## pyrophanite (MnTiO3)
r²SCAN+U results
largest atomic moment: 4.15 μB
magnetisation: 0.00 T
lead of parallel spins over the best other order: -29 meV per magnetic atom
observed: ordered moment 4.55 μB (trigonal, for Mn, 4.2 K)

## Ca2NiN2 in I4/mmm, No. 139
DFT (r2SCAN) results
largest atomic moment: 1.09 μB
magnetisation: 0.00 T
lead of parallel spins over the best other order: -61 meV per magnetic atom

## MnP-type RuAs
r²SCAN+rVV10 results
largest atomic moment: 0.32 μB
magnetisation: 0.00 T
size of the spin polarisation at Fermi level: 0.0 %
lead of parallel spins over the best other order: -12.9 meV per magnetic atom

## KMnSb in P4/nmm, No. 129
DFT (r2SCAN) results
largest atomic moment: 4.27 μB
magnetisation: 0.00 T
lead of parallel spins over the best other order: -272 meV per magnetic atom
observed: ordered moment 4 μB (for Mn, give or take 0.1, at 11 K, by neutron diffraction, on a powder)

## Hf6FeIn2 in P-62m, No. 189
DFT (r2SCAN) results
largest atomic moment: 1.37 μB
magnetisation: 0.00 T
size of the spin polarisation at Fermi level: 0.0 %
lead of parallel spins over the best other order: -15 meV per magnetic atom

## Cu2OF2 in Ibam, No. 72
DFT (r2SCAN) results
largest atomic moment: 0.63 μB
magnetisation: 0.00 T
lead of parallel spins over the best other order: -48 meV per magnetic atom

## Sc2CoCu in Fm-3m
r²SCAN+rVV10 results
largest atomic moment: 1.32 μB
magnetisation: 0.00 T
size of the spin polarisation at Fermi level: 0.0 %
lead of parallel spins over the best other order: -8 meV per magnetic atom

## MgFeO3 in R3, No. 146
r²SCAN+U results
largest atomic moment: 3.77 μB
magnetisation: 0.95 T
lead of parallel spins over the best other order: 1 meV per magnetic atom

## Th2FeSi3 in P6/mmm, No. 191
DFT (r2SCAN) results
largest atomic moment: 1.95 μB
magnetisation: 0.00 T
size of the spin polarisation at Fermi level: 0.0 %
lead of parallel spins over the best other order: -70 meV per magnetic atom

## KCrSe2 in R-3m, No. 166
DFT (r2SCAN) results
remark: the magnetic order is undecided
largest atomic moment: 3.01 μB
magnetisation: 0.37 T
lead of parallel spins over the best other order: 0.0 meV per magnetic atom
observed: saturation moment per atom 0.6825 μB (in a saturating field, 2 K, vibrating-sample magnetometry)

## Li2ReRu2Rh3 in P3m1, No. 156
DFT (r2SCAN) results
remark: the magnetic order is undecided
largest atomic moment: 0.39 μB
magnetisation: 0.05 T
size of the spin polarisation at Fermi level: 9 %
lead of parallel spins over the best other order: 0.4 meV per magnetic atom

## Tl2Mn2ThSe5 in C2/m, No. 12
DFT (r2SCAN) results
largest atomic moment: 4.14 μB
magnetisation: 0.00 T
lead of parallel spins over the best other order: -80.9 meV per magnetic atom